Compound & Symmetry & Method & Bulk modulus [GPa] & experiment \\
\hline
monoclinic BiSb$_3$Se$_2$Te$_3$S & Cm, no. 8 & PET-OMAD-S+D3(BJ) (machine-learned potential) & 45 & - \\
tetragonal Li$_2$Zn$_2$SbP & P-4m2, no. 115 & r²SCAN & 55 & - \\
scheelite calcium wolframate & - & PET-OMat-S (machine-learned potential) & 73 & bulk modulus = 77 GPa (scheelite, powder, high-pressure X-ray diffraction) \\
ThAsTe & P4/nmm & r²SCAN & 78 & - \\
orthorhombic Cs$_3$Rb$_2$Ca$_2$As$_3$ & Imm2, no. 44 & PBE & 17 & - \\
hexagonal CuGa$_2$SiN$_4$ & P-6m2, no. 187 & PET-OMAD-S (machine-learned potential) & 208 & - \\
cubic Zn$_3$CdS$_4$ & P-43m, no. 215 & Stillinger-Weber (force field) & 85 & - \\
triclinic Ge$_2$TiSiN$_4$O$_2$ & P1, no. 1 & SevenNet-l3i5 (machine-learned potential) & 87 & - \\
orthorhombic TiTaW$_2$ & Cmm2, no. 35 & LDA & 234 & - \\
triclinic SnSi$_2$S$_3$O$_3$ & P1, no. 1 & MACE-MPA-0 (machine-learned potential) & 33 & - \\
BaAu2PbO4 & C2/m & PBE & 60 & - \\
rhombohedral Si$_7$C$_3$Ge$_4$ & R3m, no. 160 & PET-OMat-S (machine-learned potential) & 92 & - \\